DFT results

Compound; Space group; System; Theory; Calculated electronic band gap [eV]; experiment
Mg₂Pd₃Sb; #164; +2.4% biaxial strain parallel to (0001), zero out-of-plane strain; AM05+SOC; 0.00; -
Bi₄SOSe₂Cl₄; #8; +4.5% [001] uniaxial strain, lateral dimensions fixed; HSE06+D3(BJ); 2.18; -
orthorhombic zinc germanium nitride; -; -; hybrid DFT (HSE06); 3.29; band gap = 3.2 eV (powder, diffuse reflectance at room temperature)
NbTa₂Mo₃; #38; -; HISS; 0.00; -
Bi₂Sn₃P₆; #160; -; DFT (LDA); 0.00; -
RbLi₂F₃; #139; -; GW (G0W0@HSE06); 11.93; -
Li₂TlAsS₄; #121; -; DD-r2SCANH; 2.61; -
ordered In₀.₅Ga₀.₂₅Al₀.₂₅Sb; #8; -; evGW0@r2SCAN; 0.71; -
Ca₆S₅Se; #12; external pressure of 8 GPa; hybrid DFT (HSE06); 3.02; -
NaScS₂; #160; -; hybrid DFT (HSE06); 2.77; -
Ga₃Al₂BP₆; #156; in the unit cell of Ga₃Al₂BAs₆; hybrid DFT (HSE06); 1.23; -
Mg3ZnSi2; Pn-3m; -; HISS; 0.00; -